DFT results

| compound | space group | system | theory | remark | result | lab value |
|---|---|---|---|---|---|---|
| alpha-quartz silicon(IV) oxide | P3_121 | under biaxial strain of +1.5% in the (0001) plane | DFT (PBEsol) | doubtful | average κL at 300 K 3.803 W/m-K; c-axis phonon thermal conductivity κph at T = 300 K 4.980 W/m-K; directionally averaged lattice thermal conductivity at 300 K without isotope scattering 3.810 W/m-K | unstrained SiO2 (quartz, P3121): thermal conductivity = 7.8 W/(m K); unstrained SiO2 (α-quartz, P3121): thermal conductivity = 8.8 W/(m K) (single crystal, along c, 350 K) |
| MgCu2 | P6/mmm | in the LaCu2 lattice | DFT (PBEsol) | - | C13 6.15 GPa; C33 5.37 GPa; C44 9.18 GPa; orientationally averaged unscreened plasma frequency 7.468 eV; ab-plane unscreened plasma frequency 8.014 eV; intraband plasma frequency ωp (E ∥ c) 6.231 eV | - |
| In4P3As | I-42m | on the lattice of In4P3Sb | HSEsol | - | computed smallest direct gap 0.748 eV | - |
| WMoCGe | P3m1 | - | MACE-MPA-0 (machine-learned potential) | - | bulk modulus K 217 GPa | - |
| ScCuAs2 | P4/nmm | - | DFT-LDA | - | atomic volume 15.9 A^3/atom | - |
| Ti2CN | R-3m | in the Hf2CN lattice | DFT (PBEsol) | - | electronic density of states near the Fermi level (within about 0.2 eV) 0.426 states/eV per atom; ⟨vF⟩ 4.882 10⁵ m/s; orientationally averaged unscreened plasma frequency 5.288 eV; ab-plane unscreened plasma frequency 5.404 eV; intraband plasma frequency ωp (E ∥ c) 5.049 eV; direction-averaged resistivity scaling figure of merit (ρ0λ) 9.595 10⁻¹⁶ Ω m² | - |
| InGaAlN3 | P3m1 | - | HSE06@PBE | - | computed smallest direct gap 1.944 eV | - |
| Nb | Im-3m | at 3 GPa | DFT (PBEsol) | - | room-temperature resistivity 15.6 micro-ohm cm | Nb (Im-3m) at ambient pressure: resistivity = 13 μΩ cm (291 K) |
| rutile tin(IV) oxide | - | at a pressure of 1.5 GPa | DFT (PBE) | - | hole effective mass mh* harmonically averaged over directions 1.501 m_0 | - |
| half-Heusler TiCoSb | F-43m | - | DFT (PBEsol) | - | a-axis lattice constant 5.817 angstrom; crystal density 7.711 g cm⁻³; avg. NN distance rNN 2.519 angstrom | a = 5.883 Å (C1b half-Heusler, X-ray powder diffraction) |
| delafossite copper(I) aluminate | R-3m | under biaxial strain of -2% in the (0001) plane | PET-OMat-S (machine-learned potential) | - | E(ε) − E(0) 9.033 meV atom⁻¹; average in-plane stress (tensile positive) -7.476 GPa | - |
| strontium monosulfide | Fm-3m | in the BaS lattice | DFT (PBEsol) | - | electron band mass 0.46 m_0 | - |
| Ca3MgGe2 | Pn-3m | - | DFT (PBEsol) | - | G_VRH 19.29 GPa; modulus of elasticity (Hill average) 49.72 GPa; highest zone-center phonon frequency of the computed cell 244.0 cm⁻¹; mixing energy relative to Mg2Ge and Ca2Ge in the Fm-3m structure 33.25 meV atom⁻¹; Poisson's ratio (Voigt–Reuss–Hill average) 0.289; longitudinal wave velocity of the polycrystalline aggregate 4.775 km/s | - |
| CaMg2Bi2 | P-3m1 | at 2 GPa | GLLB-SC | - | hole effective mass mh* harmonically averaged over directions 0.178 m_0 | CaMg2Bi2 (P-3m1) at ambient pressure: hole mass = 0.46 m_e (single crystal, density-of-states mass from room-temperature Seebeck and Hall data) |
| KF | Fm-3m | - | DFT (PBEsol) | - | atomic volume 18.7 A^3/atom | volume = 19.11 Å³/atom (diffraction) |
| Tl2CdCl4 | I4/mmm | - | rSCAN | - | electron band mass 0.40 m_0 | - |